## CaTh₃P₄ (calcium thorium phosphide) in Pm3̄m, #221
r²SCAN results
magnetic moment: 0.00 μ_B/atom

## Ba3WO6 in I41/a
r²SCAN+U results
magnetic moment: 0.00 μ_B/atom

## Fe₄B₆O₁₃ in I4̄2m, #121
HSE06 results
highest magnetic moment on any atom: 3.34 Bohr magnetons
μ_0M_s: 0.00 T
energy gain of the FM state over the most stable alternative spin configuration: -32 meV per magnetic atom

## Ru₂Ir intermetallic in Cmcm, #63
PBEsol results
volumetric mass density: 16.08 g cm⁻³
N(E_F): 0.89 per eV per atom

## InSnTe₂ (indium tin telluride) in P4/mmm, #123, spin-orbit: if heavy
Eliashberg theory (on r²SCAN's linear response, with PBEsol's spin-orbit correction) results
superconducting T_c within the isotropic approximation to Eliashberg theory: 4.4 K
anisotropic Migdal–Eliashberg critical temperature T_c (r²SCAN, SOC-corrected where applicable): 4.6 K
λ_e-ph: 0.89
r2SCAN logarithmically averaged phonon energy ħω_log, with the spin-orbit coupling correction if any: 8.0 meV
Sommerfeld constant from r2SCAN with any spin-orbit coupling correction included: 7.55 mJ/(mol K²)
r2SCAN London penetration depth λ_L in the clean limit, including any SOC correction: 68 nm
measured: Sn0.5In0.5Te (alloy, Fm-3m): electron–phonon coupling constant 0.7542 (doped, by McMillan's formula, McMillan formula from Tc and calorimetric Debye temperature)

## Pd₃BH in R3̄c, #167
r²SCAN results
volume: 11.4 A^3/atom

## Rh₂PdIn₃Ge₄ (rhodium palladium indium germanide) in I4/mmm, #139
anisotropic Eliashberg theory in r²SCAN results
Tc within anisotropic Migdal-Eliashberg theory at the r2SCAN level: 0.0 K

## CaNbPd6 in Fm-3m
PBEsol results
ΔH_f: -0.51 eV/atom